Computed values

## Mg3CdSn2O6 (P4mm)
MACE-MPA-0 (machine-learned potential) results
remark: doubtful: it includes the strain energy of another functional's geometry
ΔE$_f$: -1.75 eV/atom

## C13H10N4S5 (C2)
r2SCAN+D3(BJ)-ATM results
ΔE$_f$: 0.09 eV/atom

## tetragonal Al$_3$CuCo$_2$ (P4/mmm), +0.75% equibiaxial strain in (100)
AM05 results
average DOS within approximately ±0.2 eV of the Fermi level: 0.418 states/eV per atom
ΔE vs. the undeformed cell: 1.170 meV/atom
direction-averaged in-plane stress σ$_{ip}$ (positive for tension): 2.079 GPa

## monoclinic NbTaO$_5$ (Pm), (001) biaxial strain, ε$_∥$ = +2.4%, ε$_⊥$ = 0
LDA results
remark: doubtful
electron effective mass: 0.42 m_e

## tetragonal Ni$_2$PdPtFe$_2$ (P4/mmm)
HSE06 results
remark: doubtful: it relaxed to a cell whose proportions differ from the given one's by over 8%
average DOS within approximately ±0.2 eV of the Fermi level: 0.361 states/eV per atom
spin polarization near the Fermi level: -46.62 %
VRH shear modulus G: 62.22 GPa
Young's modulus (Voigt–Reuss–Hill average): 167.3 GPa
c$_{11}$: 282.6 GPa
c$_{12}$: 89.92 GPa

## NbWMoSe6 (Cm), at 1 GPa
rVV10 results
average volume per atom: 21.2 Å³/atom

## tetragonal V$_4$WNb$_5$ (P4/mmm)
PET-OMat-S (machine-learned potential) results
frequency of the lowest Γ-point optical mode (negative values denote imaginary frequencies): -32.04 cm-1

## Co2As (I4/mmm)
r2SCAN results
average volume per atom: 12.6 Å³/atom
experiment: Co2As (P-62m): volume 12.40 Å³/atom (diffraction)

## tetragonal InRh$_2$Fe (P4/mmm)
PBEsol results
average DOS within approximately ±0.2 eV of the Fermi level: 0.856 states/eV per atom
⟨v$_F$⟩: 2.239 10⁵ m/s
spin polarization near the Fermi level: -71.36 %
VRH shear modulus G: 44.95 GPa
Young's modulus (Voigt–Reuss–Hill average): 125.3 GPa
c$_{11}$: 216.0 GPa

## hexagonal NaRb$_2$P (P6$_3$/mmc)
SevenNet-0 (machine-learned potential) results
average volume per atom: 34.8 Å³/atom

## hexagonal CuSc$_6$TeSe (P$\bar{6}$2m)
PBEsol results
theoretical band gap: 0.00 eV

## tetragonal Sc$_2$AgAsSe$_2$ (I$\bar{4}$m2)
PBEsol results
bulk modulus: 56 GPa

## BaTeP2O8 (C2/m)
MS0 results
ΔE$_f$: -2.31 eV/atom

## Ag2MnGeSe4 (I-42m)
r2SCAN results
bulk modulus: 54 GPa

## tetragonal ordered Si$_{0.5}$Sn$_{0.5}$ (P4$_1$22), +3.6% shear deformation between [100] and [001]
HSE06 results
theoretical lowest direct band-gap energy E$_{dir}$: 0.320 eV
ΔE vs. the undeformed cell: 5.736 meV/atom
stress in shear: 1.915 GPa

## monoclinic C$_4$H$_6$N$_6$S$_3$ (C2/c)
rVV10 results
average volume per atom: 11.7 Å³/atom

## tetragonal CdPt$_8$ (I4/mmm)
PET-MAD-S 1.6 (machine-learned potential) results
frequency of the lowest Γ-point optical mode (negative values denote imaginary frequencies): 81.94 cm-1

## triclinic silicon sesquitelluride (P1)
PBEsol results
average DOS within approximately ±0.2 eV of the Fermi level: 0.356 states/eV per atom

## rhombohedral LaGaO3 (R-3c), at 4.5 GPa
PBEsol results
average volume per atom: 11.4 Å³/atom
experiment: LaGaO3 (R-3c) at ambient pressure: volume 11.91 Å³/atom (diffraction)

## orthorhombic Ir$_2$RuWO$_8$ (Cmm2), uniaxial strain ε = +2% along [100]
LDA results
average volume per atom: 10.6 Å³/atom

## monoclinic Al$_2$B$_2$PAs$_3$ (Cm)
PBEsol results
average volume per atom: 17.4 Å³/atom

## trigonal IrLaSbO$_6$ (P312)
SCAN results
average DOS within approximately ±0.2 eV of the Fermi level: 0.526 states/eV per atom
spin polarization near the Fermi level: -96.44 %
highest spin moment of any atom: 0.649 μ_B

## Cs2GeClBr3 (Immm)
PET-OMAD-S (machine-learned potential) results
average volume per atom: 36.0 Å³/atom

## hexagonal CdMn$_3$Ge$_2$ (P6/mmm)
HSE06 results
remark: doubtful: it includes the strain energy of another functional's geometry
ΔE$_f$: 0.30 eV/atom

## orthorhombic CuZn$_7$ (Fmmm), -1.5% equibiaxial strain in (010)
PBEsol results
average volume per atom: 13.4 Å³/atom

## tetragonal B2Ce2CuRh5 (I4/mmm, No. 139)
MACE-MPA-0 (machine-learned potential) results
remark: without LO-TO splitting
top zone-centre optical mode: 558 cm-1

## orthorhombic PtTbC$_2$ (Amm2)
PBEsol results
magnetic moment per atom: 1.44 μ_B/atom

## La4Ti3O12 (R-3), -0.8% biaxial strain in the (0001) plane
GW (G0W0@HSE06) results
theoretical band gap: 5.10 eV
experiment: unstrained La4Ti3O12 (R-3): band gap 3.95 eV (powder, diffuse reflectance onset)

## cubic Pt$_7$Lu (Fm$\bar{3}$m)
PET-OMAD-S (machine-learned potential) results
remark: without LO-TO splitting
top zone-centre optical mode: 176 cm-1

## trigonal Ni$_7$Fe$_2$ (P$\bar{3}$1m)
MACE-MPA-0 (machine-learned potential) results
ΔE$_f$: -0.02 eV/atom

## MoFeIrSi (R3m)
PBEsol+DMFT results
theoretical band gap: 0.00 eV

## cubic NiTa$_7$ (Im$\bar{3}$m)
r2SCAN results
average volume per atom: 17.2 Å³/atom